Calculated properties

| Compound | Symmetry | System | Theory | Remark | V/N [Å³/atom] | measured |
|---|---|---|---|---|---|---|
| rock-salt indium monophosphide | - | ε_biax = -1% in the (110) plane | DFT-LDA | - | 19.6 | unstrained InP (F-43m): volume = 25.41 Å³/atom (diffraction) |
| lithium aluminium oxide (LiAlO2) | R-3m | - | rigid-ion Morse (force field) | - | 10.0 | LiAlO2 (P41212): volume = 10.43 Å³/atom (345 K, diffraction) |
| V3W5 | Im-3m | ε_biax = -0.75% in the (110) plane | HSE | - | 14.6 | - |
| Ga2SSe2 | Imm2 | ε_biax = +2% in the (001) plane | GGA-PBEsol | - | 23.9 | - |
| ordered Zr0.25Ti0.75S2 | R-3m | - | GGA-PBEsol | - | 19.6 | - |
| 2H-BaNiO3 | P63/mmc | +3% biaxial strain in the (0001) plane | PET-OMAD-S (machine-learned potential) | - | 13.7 | unstrained BaNiO3 (P63/mmc): volume = 13.20 Å³/atom (diffraction) |
| Pd2AgZn | Fm-3m | at 12 GPa | MS2 | - | 13.9 | - |
| Ni4Au | R-3m | at 4 GPa | HSEsol | doubtful: the cell isn't fully relaxed | 12.1 | - |